crystal  space group  system  method  average volume per atom [Å³ per atom]  measured
P2 Tl1  #14  -  r2SCAN+rVV10  25  -
YO  P-3m1  -  r2SCAN+rVV10  19  -
Ca4 O11 Ti4  #1  -  r2SCAN+U  12  -
wurtzite ZnTe  #186  -  r2SCAN+rVV10  28  volume = 27.59 Å³/atom (diffraction)
Cu₂CdSnSeS₃  #121  random alloy  r2SCAN  22  -
Ba4 O10 Zr3  #139  -  r2SCAN  16  -
LaₓNd₁₋ₓAlO₃ (x = 0.238)  #221  random alloy  r2SCAN  11  -
NbS2.25Se0.75  P21/m  random alloy  r2SCAN+rVV10  20  -
O8 P2 Sn1 Ti1  #11  -  r2SCAN+rVV10  13  -
CdSiAs1.25P0.75  I-42d  random alloy  r2SCAN  23  -
HfₓPt₁₋ₓSe₂ (x = 0.762)  #164  random alloy  r2SCAN+rVV10  25  -
Cl2 H2 Pa1  #166  -  r2SCAN+rVV10  16  -
SrₓBa₁₋ₓWO₄ (x = 0.65)  #88  random alloy  r2SCAN  15  -
MoₓMn₁₋ₓTe₂ (x = 0.65)  #194  random alloy  r2SCAN+rVV10  26  -
Mn3 O7 Zn1  #148  -  r2SCAN+U  11  -
F3 In1 Sn1  #36  -  r2SCAN+rVV10  18  -